We ran PBE on GaMn3 (Pm-3n) (remark: not the ground state) and found that its volume is 12 Å³ per atom.
When GeSi9 (Imm2) is calculated with Tersoff (force field), the volume is 20 Å³ per atom.
When CuGd2RhZn2 (Pnma) is calculated with PBE+U, the volume is 20 Å³ per atom.
When diamond cubic Si (Fd-3m) is calculated with PET-OMAD-S (machine-learned potential), the volume is 20 Å³ per atom. Experimentally, Si (Fd-3m) has a volume of 20.02 Å³/atom (diffraction).
We ran r²SCAN on Se2SnZn (R-3m) and found that its volume is 23 Å³ per atom.
When BiLiO3 (R-3c) ((0001)-plane biaxial strain: -2%) is calculated with MACE-MPA-0 (machine-learned potential), the volume is 12 Å³ per atom.
When Cl6Re (R-3) is calculated with LDA (remark: doubtful), the volume is 21 Å³ per atom.
We ran r²SCAN on AlN5Sc4 (R-3m) and found that its volume is 11 Å³ per atom.
When Cd3MgSeTe4Zn (C222) is calculated with r²SCAN, the volume is 32 Å³ per atom.
We ran PET-OMat-S (machine-learned potential) on HfTiN2 (P4/mmm) and found that its volume is 11 Å³ per atom.
We ran PBEsol on Ti4IrPd3 (P4/mmm) and found that its volume is 15 Å³ per atom.
We ran PBE on CrF12K4Pt (R-3m) ((0001)-plane biaxial strain: +0.5%) and found that its volume is 17 Å³ per atom.
We ran PBE+D3(BJ) on Mo2Re2S5Se3 (Pm) (-0.8% strain applied along the [010] axis) and found that its volume is 18 Å³ per atom.
We ran PET-OMat-S (machine-learned potential) on Mg2O5Zn3 (I-4m2) (at a pressure of 12 GPa) and found that its volume is 11 Å³ per atom.
We ran PET-OMAD-S (machine-learned potential) on NTa (P-62m) ((0001)-plane biaxial strain: +1.5%) and found that its volume is 12 Å³ per atom. As measured, unstrained NTa (P-62m) has a volume of 11.34 Å³/atom (diffraction).
When AsCuK2 (Cmcm) is calculated with PBEsol, the volume is 27 Å³ per atom.